GeHf3N8Sn4 (space group Pm) was studied in optB88-vdW, where its formation energy per atom equals -0.75 eV atom⁻¹.
Within SevenNet-l3i5 (machine-learned potential), Ge2Hf3O16Si2Sn (space group C2) is found to have a formation energy per atom of -2.58 eV atom⁻¹.
Within DFT (PBEsol), SrCaSn (space group Pnma) is found to have a formation energy per atom of -0.71 eV atom⁻¹.
Within r2SCAN meta-GGA, h-O3W (space group P6/mmm) is found to have a formation energy per atom of -2.27 eV atom⁻¹. Measurements on O3W (P21/c) find a formation enthalpy of -200 kcal/mol.
CN2Nb4 (space group I-4m2) was studied in DFT (PBEsol), where its formation energy per atom equals -0.97 eV atom⁻¹.
Within DFT (PBEsol), C2Nb3 (space group P4/mbm) is found to have a formation energy per atom of -0.27 eV atom⁻¹.
An isolated sheet of ordered W0.5Mo0.5S2 (space group C2/m) (1 layer) was studied in DFT (PBE) (remark: doubtful: it includes the strain energy of another functional's geometry), where its formation energy per atom equals -0.90 eV atom⁻¹.
Ga3Al5As4Sb4 (space group P3m1) was studied in PBE+D3(BJ) (remark: doubtful: it includes the strain energy of another functional's geometry), where its formation energy per atom equals -0.19 eV atom⁻¹.
Al2CNTi4 (space group P-3m1) was studied in DFT (PBEsol), where its formation energy per atom equals -1.04 eV atom⁻¹.
ordered Zr0.5Ti0.5Si (space group Pmn2_1) was studied in rev-vdW-DF2 (remark: doubtful: it includes the strain energy of another functional's geometry), where its formation energy per atom equals -0.83 eV atom⁻¹.
alpha-SnS (space group Pnma) was studied in DFT (PBEsol) (remark: doubtful: it includes the strain energy of another functional's geometry), where its formation energy per atom equals -0.48 eV atom⁻¹. In the lab, it shows a formation enthalpy of -100 kJ/mol (298 K).
HfSnS2Se2 (space group Pm) was studied in r2SCAN meta-GGA (remark: doubtful: it includes the strain energy of another functional's geometry), where its formation energy per atom equals -1.02 eV atom⁻¹.
MnP-type TeZr (space group Pnma) was studied in PET-MAD-S 1.6 (machine-learned potential), where its formation energy per atom equals -1.05 eV atom⁻¹.
An isolated sheet of BiSb3Se2Te4 (space group Cm) (1 layer) was studied in r2SCAN+D3(BJ), where its formation energy per atom equals -0.18 eV atom⁻¹.
Within DFT (PBE), Mg4Zn3O7 (space group R-3m) is found to have a formation energy per atom of -2.11 eV atom⁻¹.
CoNi4Si10 (space group Immm) was studied in r2SCAN meta-GGA, where its formation energy per atom equals -0.39 eV atom⁻¹.
ordered YSc0.5Al0.5N2 (space group P2/m) was studied in PW91 (remark: doubtful: it includes the strain energy of another functional's geometry), where its formation energy per atom equals -1.51 eV atom⁻¹.
Within PBEsol+D3(BJ), ordered GaTe0.5Se0.5 (space group P3m1) is found to have a formation energy per atom of -0.37 eV atom⁻¹.
Within MACE-MPA-0 (machine-learned potential), RuRhCo2 (space group P4/mmm) is found to have a formation energy per atom of 0.13 eV atom⁻¹.
AgMnPO4 (space group P-1) was studied in r2SCAN meta-GGA, where its formation energy per atom equals -1.96 eV atom⁻¹.
Sc2Al3InN6 (space group C2/m) was studied in SCAN (remark: doubtful: it includes the strain energy of another functional's geometry), where its formation energy per atom equals -1.24 eV atom⁻¹.
SnSiO4 (space group Pmn21) was studied in DFT (PBE), where its formation energy per atom equals -1.99 eV atom⁻¹.
Within DFT-LDA, rocksalt InP (remark: doubtful: it includes the strain energy of another functional's geometry) is found to have a formation energy per atom of -0.03 eV atom⁻¹. In experiments on InP (F-43m), the formation enthalpy is -22 kcal/mol, or -0.477 eV/atom.
Within PBE+D3, a sheet of α-MgCl2 (space group R-3m) (1 layer) is found to have a formation energy per atom of -1.94 eV atom⁻¹.
Within DFT (PBE), HfN5Ti2V2 (space group Immm) (remark: doubtful: it includes the strain energy of another functional's geometry) is found to have a formation energy per atom of -1.59 eV atom⁻¹.
MgZnO2 (space group P3m1) was studied in DFT (PBE) (remark: doubtful: it includes the strain energy of another functional's geometry), where its formation energy per atom equals -2.04 eV atom⁻¹.
Within optB88-vdW, Ta3W5 (space group Pmmm) is found to have a formation energy per atom of -0.09 eV atom⁻¹.
Within DFT (PBEsol), CsNiCl3-type Br3CdCs is found to have a formation energy per atom of -1.41 eV atom⁻¹. In experiments on it, the formation enthalpy is -743 kJ/mol, or -1.54 eV/atom (powder, 298.1 K, solution calorimetry).
S6Sn2V (space group C2/m) was studied in DFT-LDA (remark: doubtful: it includes the strain energy of another functional's geometry), where its formation energy per atom equals -0.59 eV atom⁻¹.
Within PBE+D3(BJ), matlockite-type BiIO is found to have a formation energy per atom of -1.18 eV atom⁻¹.
Within DFT (PBE), Co6Si6Ti (space group P6/mmm) is found to have a formation energy per atom of -0.48 eV atom⁻¹.
Hf4IrSi8Ti3 (space group Pm) was studied in r2SCAN meta-GGA, where its formation energy per atom equals -0.72 eV atom⁻¹.